compound, space group, method, result, measured
K2O2, "P63/mmc, no. 194", r2SCAN+rVV10, average volume per atom 17.0 A^3/atom, K2O2 (Cmce): volume 19.10 Å³/atom (diffraction)
ullmannite-type NiSbSe, -, r2SCAN+rVV10, computed band-gap energy 0.00 eV, -
Ga2Mg2Se2S3, "P-3m1, no. 164", DD-RSH-CAM with spin-orbit coupling, computed band-gap energy 3.10 eV, -
FeLaPO, "P4/nmm, no. 129", DFT (r2SCAN), average volume per atom 17.2 A^3/atom, -
RuReULa4, "Cc, no. 9", DFT (r2SCAN), density 8.91 g/cm³; cohesive energy of the solid 5.11 eV/atom; DOS at EF 1.112 per eV per atom, -
WC-type ZrSe, P-6m2, r2SCAN+rVV10, average volume per atom 19.9 A^3/atom, -
CoBa2TeO6, "Fm-3m, no. 225", "derived from harmonic phonons (r2SCAN+U, with PBE+U's Born charges)", volumetric specific heat at 298 K from r2SCAN+U harmonic phonons 2.49 MJ/(m³·K), -
DyMgCu4, F-43m, DFT (r2SCAN), ΔHf -0.24 eV/atom, -
InCaLi2, "Fm-3m, no. 225", "r2SCAN+rVV10, from the optical spectrum", free-carrier plasma frequency ωp 4.20 eV, -
Au2Ca, "Imma, no. 74", DFT (r2SCAN), density 10.73 g/cm³; decomposition energy ΔEd (compound minus competing phases) -26 meV atom⁻¹; cohesive energy of the solid 3.74 eV/atom; DOS at EF 0.30 per eV per atom, -
NbTa2N3S3, "Pmmn, no. 59", DFT (r2SCAN), effective hole mass mh* along the direction of largest mass 3.44 m₀; vertical energy spacing from the valence band edge to the next band below 0.48 eV; smallest splitting between the lowest and next conduction bands near the conduction band minimum 0.03 eV; minimum splitting between the top two valence bands near the VBM 0.38 eV; splitting between the spin-up and spin-down conduction band minima 0.00 eV; depth of the highest opposite-spin valence state below the valence band maximum 0.00 eV, -
BaTeI, P21/c, "an independent-particle absorption spectrum (r2SCAN+rVV10, shifted to HSE06's gap)", birefringence Δn at 589 nm 0.317; refractive index at 589 nm 2.46; computed absorption onset relative to the band gap 0.45 eV, -
PbBaF6, "Cmme, no. 67", G0W0@r2SCAN (with r2SCAN's spin-orbit coupling added), "computed minimum direct band gap (G0W0+SOC) 6.24 eV; computed direct QP gap minus fundamental QP gap (G_0W_0, SOC included) 0.00 eV", -
Nb3Hf2H, "I-4m2, no. 119", PBEsol with the coupling to phonons, Sommerfeld coefficient 27.59 mJ/(mol K²), -
BeLi2F4, "Pnma, no. 62", r2SCAN+rVV10, minimum optical phonon frequency at q = 0 32 cm-1; maximum phonon frequency ω_max at Γ (with NAC) 931 cm-1, -
monoclinic BiLaOS2, -, hybrid DFT (HSE06), computed band-gap energy 1.24 eV, "BiLaOS2 (tetragonal layered, CeOBiS2 type, P4/nmm): band gap 1.0 eV (powder, diffuse reflectance)"
Na3CN5, "P-1, no. 2", r2SCAN+rVV10, magnetization M 0.00 μB per atom, -
Bi2SrLiI, "P4/nmm, no. 129", rev-vdW-DF2, ΔHf -0.88 eV/atom, -
SiO2H2F2, "P21/c, no. 14", r2SCAN+rVV10, average volume per atom 7.6 A^3/atom, -
HgZnC2N2I, "Cm, no. 8", r2SCAN+rVV10, ΔHf 0.11 eV/atom, -
lithium niobate-type MgGeO3, -, r2SCAN+rVV10, average volume per atom 9.4 A^3/atom, "MgGeO3 (C2/c): volume 10.88 Å³/atom (293 K, diffraction)"
KSbS2, "C2/c, no. 15", DFT-PBE, electron effective mass m* 0.67 m₀, -
AuPbSe, "P213, no. 198", DFT (r2SCAN), average volume per atom 25.0 A^3/atom, -
Pd2SBr2, "I41/amd, no. 141", rev-vdW-DF2, computed direct band gap 1.02 eV, -
Bi2AgKS4, "Cmc21, no. 36", DFT (r2SCAN), density 5.38 g/cm³; decomposition energy ΔEd (compound minus competing phases) 17 meV atom⁻¹; cohesive energy of the solid 3.11 eV/atom, -
CsPd3HgO2, R-3m, DFT (r2SCAN), average volume per atom 24.7 A^3/atom, -
Tl2I3O9, "P-1, no. 2", r2SCAN+rVV10, density 6.54 g/cm³; decomposition energy ΔEd (compound minus competing phases) -12 meV atom⁻¹; cohesive energy of the solid 3.02 eV/atom, -
CsZnAs, Imma, DFT (r2SCAN), average volume per atom 34.6 A^3/atom, -
HfH3, Pm-3n, DFT (r2SCAN), magnetization M 0.00 μB per atom, -
NbS2Cl2, "C2/m, no. 12", hybrid DFT (HSE06), computed band-gap energy 2.31 eV, "band gap 1.89 eV (single crystal, 298 K, indirect, optical absorption)"
SnCuAc3O7, "P63, no. 173", DFT (r2SCAN), ΔHf -2.74 eV/atom, -
LuPdAl, P-62m, DFT (r2SCAN), magnetization M 0.00 μB per atom, -